Calculated properties

At the PBEsol+DMFT level, MgVO3 in Cmcm shows a calculated band-gap energy of 1.2 eV.
At the r²SCAN+D3(BJ)-ATM level, KMgCuS2 in P2/c (shear strain of +3% between the [001] and [010] directions) shows a calculated band-gap energy of 2.8 eV.
According to HSE06, SrPtO3 in P6_3mc (constrained to the SrNiO3 lattice) has a calculated band-gap energy of 1.9 eV.
According to DD-RSH-CAM+SOC, potassium hexabromohafnate (K2HfBr6) in C2/m (constrained to the Tl2HfBr6 lattice) has a calculated band-gap energy of 5.9 eV.
At the r2SCAN level, GdCuOSe in P4/nmm (+0.75% uniaxial strain along [100]) shows a calculated band-gap energy of 1.6 eV.
At the rVV10 level, α-krypton(II) fluoride (P = 6 GPa) shows a calculated band-gap energy of 2.3 eV.
At the LDA level, SnSiO4 in C222_1 shows a calculated band-gap energy of 3.0 eV.
At the rMS-RPBEl level, AgPdP in F-43m shows a calculated band-gap energy of 0.0 eV.
At the r²SCAN-L level, Pt2AgCu in P4mm shows a calculated band-gap energy of 0.0 eV.
According to HSE06, IrRhCu2 in P4mm has a calculated band-gap energy of 0.0 eV.
According to MS1, Y4In3GaSe2 in Pm has a calculated band-gap energy of 0.0 eV.
According to PBEsol0, nickel cyanamide (NiCN2) in R-3m has a calculated band-gap energy of 3.7 eV.
According to HSE06, BaCu2In in R-3m (constrained to the BaPt2In lattice) has a calculated band-gap energy of 0.0 eV.
At the HSE06+D3(BJ) level, Ta2Sn2S7Se in P3m1 (uniaxially strained by +1.5% along [11-20], zero transverse strain) shows a calculated band-gap energy of 0.0 eV.
According to HSE06, Rb2PtTe2 in Immm has a calculated band-gap energy of 1.7 eV.
In experiments on Ba2BiNbO6 (double perovskite, R-3), the band gap is 2.8 eV (film, 300 K, UV-vis-NIR absorption). According to TPSSh, Ba2BiNbO6 in C2/m has a calculated band-gap energy of 2.8 eV.